Calculated properties

SiO2 (Ibam) by Tersoff (force field) => V/N 14 Å^3/atom; vs measured: SiO2 (P3221): volume = 12.54 Å³/atom (diffraction)
NaLiBe$_2$Sb$_2$ (P$\bar{3}$m1) by DD-RSH-CAM => theoretical lowest direct bandgap 2.113 eV
CdScAlSe$_3$Te (P1) by GW (G₀W₀@r²SCAN) => theoretical electronic band gap 2.9 eV
TaRuCoZn (F$\bar{4}$3m) by HSE06 (remark: doubtful) => theoretical lowest direct bandgap 0.244 eV
Mg$_2$Zn$_3$S$_4$Te (R3m), +0.75% (0001) biaxial strain by PBEsol => wavenumber of the lowest-lying optical phonon at the Brillouin zone centre (negative if imaginary) 25.34 cm-1
Ba$_4$Zn$_3$AgGe$_4$ (I$\bar{4}$2m) by MS2 (remark: doubtful: it includes the strain energy of another functional's geometry) => formation energy from the elements -0.5 eV atom⁻¹
ScSb3STe5 (Pm) by r²SCAN+D3(BJ)-ATM+SOC (remark: doubtful: it includes the strain energy of another functional's geometry) => formation energy from the elements -0.5 eV atom⁻¹
HfSn$_2$S$_6$ (R$\bar{3}$), 1 GPa by PET-OMAD-S+D3(BJ) (machine-learned potential) => wavenumber of the lowest-lying optical phonon at the Brillouin zone centre (negative if imaginary) 53.99 cm-1
AgGaCl$_3$Br (P1), -2% uniaxial deformation along [100] by PBEsol => wavenumber of the lowest-lying optical phonon at the Brillouin zone centre (negative if imaginary) 25.73 cm-1
VRh$_2$Sn (I4/mmm) by PBEsol => DOS within ~0.4 eV of E$_F$ 0.786 states/eV per atom, spin polarisation near the Fermi level 54.38 %, max. atomic spin moment m$_s$ 1.071 Bohr magnetons
FeBe3 (P4/mmm), +0.8% uniaxial strain along [110] by rev-vdW-DF2 (remark: not the ground state) => DOS within ~0.4 eV of E$_F$ 0.546 states/eV per atom, max. atomic spin moment m$_s$ 1.022 Bohr magnetons, strain energy per atom 0.488 meV per atom, σ$_{uniaxial}$ (tensile > 0) 1.967 GPa
Pt$_2$Ge (P6$_3$/mmc), constrained to the Ni$_2$Ge lattice by r2SCAN => theoretical electronic band gap 0.0 eV
tetragonal silver gallium disulfide, [001] axis strained by +1.5%, remaining dimensions unchanged by PET-MAD-S 1.6 (machine-learned potential) => wavenumber of the lowest-lying optical phonon at the Brillouin zone centre (negative if imaginary) 42.33 cm-1
triclinic Gd₅ScTeO₁₂ (No. 1) by PBEsol => G$_{Hill}$ 65.38 GPa, Young's modulus (Voigt–Reuss–Hill average) 170.5 GPa, ω$_{max}$(Γ) of the simulation cell 677.0 cm-1, max. atomic spin moment m$_s$ 6.840 Bohr magnetons, mixing enthalpy with respect to R$\bar{3}$ Gd$_6$TeO$_{12}$ and R$\bar{3}$ Sc$_6$TeO$_{12}$ 11.49 meV per atom, isotropic Poisson ratio (VRH) 0.304
ScAsS$_2$ (P1) by PBEsol => lattice parameter a 3.687 Å, lattice parameter b 6.406 Å, c 8.005 Å, mass density 3.346 g/cm3, mean NN distance 2.401 Å
ZnYSn$_2$ (P4/mmm), constrained to the MgYSn$_2$ lattice by LDA => DOS within ~0.2 eV of E$_F$ 0.430 states/eV per atom, Fermi velocity averaged over the Fermi surface 7.345 10⁵ m/s
Pd$_4$Te$_3$Se$_5$ (P3m1) by mBEEF => theoretical electronic band gap 0.0 eV
InGa$_2$Al$_2$As$_5$ (I$\bar{4}$m2) by r2SCAN => harmonic mean of the directional hole effective masses 0.179 m₀
MoSi$_3$C$_4$ (P3m1) by optB88-vdW (remark: doubtful: it includes the strain energy of another functional's geometry) => formation energy from the elements 0.0 eV atom⁻¹
tetragonal YNbO4 (I41/a) by WC => theoretical electronic band gap 3.7 eV; vs measured: YNbO4 (C2/c): band gap = 4.4 eV (transmittance)
Sc$_2$PbSnO$_6$ (R3) by HSE06 => theoretical electronic band gap 3.6 eV
CaPdCuP$_2$ (I$\bar{4}$m2) by r2SCAN => DOS within ~0.2 eV of E$_F$ 0.206 states/eV per atom, free-carrier plasma energy averaged over all directions 4.549 eV, Drude ħω_p (ab-plane component) 4.470 eV, c-axis unscreened plasma energy 4.702 eV, direction-averaged ρλ 18.72 10⁻¹⁶ Ω m², product of resistivity and electron mean free path in the ab plane 19.29 10⁻¹⁶ Ω m²
LaAgCuGa$_3$ (P$\bar{6}$m2) by LAK => theoretical electronic band gap 0.0 eV
MgAuZn (Pm), constrained to the MgRhZn lattice by HSE06 => DOS within ~0.2 eV of E$_F$ 0.209 states/eV per atom